Calculated properties

According to r2SCAN+D3(BJ)+SOC, BaRh$_2$Sn (space group P6$_3$/mmc) has a volume of 25 Å³ per atom. According to GGA-PBEsol, Ca2YTe3 (space group P-3m1) has a volume of 30 Å³ per atom. At the r2SCAN meta-GGA level, Sc4ZrO (space group C2/c) (+3% uniaxial strain along [100]) shows a volume of 20 Å³ per atom. At the HSE06 hybrid DFT level, CdF$_4$H$_2$ (space group Fddd) shows a volume of 11 Å³ per atom. According to r2SCAN meta-GGA, Al$_6$As$_3$GaSb$_4$ (space group R3m) (+1.5% equibiaxial strain in (0001)) has a volume of 27 Å³ per atom. At the WC level, Al$_2$CoNi (space group I4/mmm) shows a volume of 12 Å³ per atom. According to GGA-PBEsol, CoCuO$_4$ (space group Cmmm) (remark: doubtful) has a volume of 9 Å³ per atom. At the GGA-PBEsol level, Ta (space group Pm-3n) shows a volume of 18 Å³ per atom. Experimentally, Ta (P-421m) has a volume of 18.41 Å³/atom (diffraction). According to SevenNet-0 (machine-learned potential), Ba$_3$Bi$_2$P$_4$ (space group C2/c) (remark: doubtful: it relaxed to a cell whose proportions differ from the given one's by over 8%) has a volume of 33 Å³ per atom. At the DFT-LDA level, AgF$_6$KNaRb (space group F-43m) shows a volume of 15 Å³ per atom. According to r2SCAN+rVV10, molybdenum ditelluride (MoTe$_2$) (space group P6$_3$mc) has a volume of 25 Å³ per atom. Measurements on MoTe2 (P63/mmc) find a volume of 24.96 Å³/atom (diffraction). At the SevenNet-0 (machine-learned potential) level, Si$_2$Sn$_3$ (space group Imma) shows a volume of 29 Å³ per atom. At the r2SCAN meta-GGA level, Hg$_2$S$_3$Sn$_4$Te$_3$ (space group Pm) (P = 4 GPa) shows a volume of 27 Å³ per atom. At the GGA-PBEsol level, AsMnNa (space group P4/nmm) (P = 4.5 GPa) shows a volume of 16 Å³ per atom. According to optB88-vdW, Al$_3$AsBi$_4$In$_2$ (space group R3m) has a volume of 34 Å³ per atom. At the r2SCAN+D3(BJ) level, BiPS$_6$Sn (space group R3) (-1.5% equibiaxial strain in (0001)) shows a volume of 22 Å³ per atom. According to GGA-PBEsol, AgCu$_2$O$_4$ (space group Imma) (-1% equibiaxial strain in (010)) has a volume of 12 Å³ per atom. At the TM level, La$_2$O$_2$P$_2$PdZn (space group P-4m2) shows a volume of 17 Å³ per atom. According to r2SCAN meta-GGA, NbO$_4$V (space group Pmn2$_1$) has a volume of 12 Å³ per atom. At the SevenNet-0 (machine-learned potential) level, NiCo2Ga3 (space group P4/mmm) (remark: doubtful: it relaxed to a cell whose proportions differ from the given one's by over 8%) shows a volume of 12 Å³ per atom. According to r2SCAN meta-GGA, Al$_3$Cu$_2$Gd (space group P6/mmm) has a volume of 17 Å³ per atom. According to DFT-LDA, Al$_3$Co$_2$Mn (space group I4/mmm) has a volume of 11 Å³ per atom. At the GGA-PBEsol level, Cu2ZnGeSTe3 (space group Cm) shows a volume of 24 Å³ per atom. According to GGA-PBEsol, AsGaInSb (space group Cm) has a volume of 28 Å³ per atom.